Computed values

PBE gives Cs2MoO2Cl4 [Imm2] a formation energy of -1.75 eV atom⁻¹. r2SCAN+rVV10 gives KInSn2S6 (potassium indium tin sulfide) [C2/m] a volume of 27.5 Å^3/atom. r2SCAN predicts that Ni5O4(AsO4)2 [C2/m] has a net magnetic moment μ of 0.00 μB/atom. rev-vdW-DF2 predicts that vacancy-ordered double perovskite Cs2TiI6 has a D_calc of 4.82 g cm⁻³ and a decomposition energy ΔEd (compound minus competing phases) of -51 meV per atom. PBE predicts that Cs2AuBr (cesium gold bromide) [Fm-3m] has a net magnetic moment μ of 0.00 μB/atom. r2SCAN gives Ba2TlIn [Fm-3m] a net magnetic moment μ of 0.00 μB/atom. r2SCAN predicts that V3O7 (vanadium oxide) [P6_3/m] has a compression modulus of 43 GPa. r2SCAN gives LiCuMn2O6 (lithium copper manganese oxide) [R3] a formation energy of -1.73 eV atom⁻¹. PBE gives RbPbBr3 (rubidium lead bromide) [Pnma] a net magnetic moment μ of 0.00 μB/atom. r2SCAN+rVV10 gives RuCl2F [Immm] a maximum local moment m_max of 0.61 μ_B, a magnetic polarization J of 0.15 T, a modulus of the electron spin polarization P(EF) of 100 % and a ferromagnetic stabilization energy relative to the lowest competing magnetic order of 1 meV per magnetic atom. PBE gives AgBiSCl2 [Cmcm] a calculated energy gap of 1.08 eV. r2SCAN predicts that LaMnAl [Imma] has a calculated energy gap of 0.00 eV. r2SCAN gives CuBe2AlSe4 (copper beryllium aluminum selenide) [I-4] a formation energy of -0.83 eV atom⁻¹. r2SCAN predicts that CsInBr2 (cesium indium bromide) [C2/c] has a calculated Eg^dir of 2.62 eV. the Hubbard-I limit (on PBEsol, with multiplets scaled to measurement) predicts that Li10Sm2Zn3 intermetallic [I4/mmm] has a valence of the f ion in the Hubbard-I limit of 3 and an energy cost of promoting an electron from the occupied bands into the f states within Hubbard-I of 0.7 eV. r2SCAN+U predicts that NaCaCrF6 [P312] has a calculated Eg^dir of 4.15 eV. r2SCAN+rVV10 predicts that MnSb2Se4 [P-3m1] has a calculated Eg^dir of 0.11 eV. r2SCAN with independent particles and HSE06's gap, where absorption reaches 1 per μm predicts that CaSiN2 [I-42d] (gap: HSE06, wavelength: 589, thickness: 500) (remark: by direct transitions alone, 0.18 eV above the indirect gap) has an E(α = 1 μm⁻¹) of 5.58 eV. r2SCAN predicts that FeIrSi (iron iridium silicide) [P-62m] has a volume of 13.4 Å^3/atom. HSE06 gives Sr2PdO3 (strontium palladium oxide) [Immm] a calculated Eg^dir of 2.36 eV and a D_calc of 6.08 g cm⁻³. When it is measured, the density is 6.06 g/cm³ (X-ray density, X-ray powder diffraction). r2SCAN+rVV10 gives Y2CBr2 [P3m1] a net magnetic moment μ of 0.00 μB/atom. GW (G₀W₀@r2SCAN) predicts that Li2Si2O5 [Ccc2] has a calculated energy gap of 8.97 eV. r2SCAN+rVV10 gives LaNiBe12 intermetallic [Fm-3c] a D_calc of 3.49 g cm⁻³, a decomposition energy ΔEd (compound minus competing phases) of 26 meV per atom, a cohesive energy of the solid of 4.14 eV atom⁻¹ and a N(EF) of 0.24 per eV per atom. r2SCAN+rVV10 gives CuPtTe2Cl [P3m1] a formation energy of -0.50 eV atom⁻¹. PBE predicts that K2Dy4Cu4S9 [C2/m] (remark: 4f moments left out) has a net magnetic moment μ of 0.00 μB/atom. r2SCAN predicts that MnTcF6 [R-3] has a shear modulus of 22 GPa and an elastic modulus (E) of 50 GPa. PBE predicts that LiLaGe (lithium lanthanum germanide) [P6_3mc] has a volume of 23.6 Å^3/atom. PBE predicts that KNbN2 (potassium niobium nitride) [Fd-3m] has a calculated energy gap of 1.45 eV. HSE06 gives ZnZrN2 [Pna21] a calculated energy gap of 3.75 eV. PBE gives L21 Co2HfSi a maximum local moment m_max of 1.05 μ_B, a magnetic polarization J of 0.44 T, a modulus of the electron spin polarization P(EF) of 98 % and a ferromagnetic stabilization energy relative to the lowest competing magnetic order of 64 meV per magnetic atom. r2SCAN gives InAlS2 [C2/m] a D_calc of 3.23 g cm⁻³ and a cohesive energy of the solid of 3.89 eV atom⁻¹. r2SCAN gives Co3VSe4 (cobalt vanadium selenide) [R3m] a D_calc of 5.41 g cm⁻³ and a cohesive energy of the solid of 4.10 eV atom⁻¹.